[LDA] Ru2Ni4Al3Ge3 [I4/mmm, #139]: theoretical bandgap = 0.00 eV
[optB88-vdW] Ag3PS4 [Pmn21], +1% biaxial strain in the (100) plane, other dimensions held: theoretical bandgap = 0.92 eV; vs experiment: unstrained Ag3PS4 (Pmn21): optical gap 2.43 eV (at room temperature, by diffuse reflectance)
[HSE06] Mg3ZnCl8 [C2]: theoretical bandgap = 6.46 eV
[r²SCAN+D3(BJ)+SOC] Ga6NP4As [R3, #146]: theoretical bandgap = 0.71 eV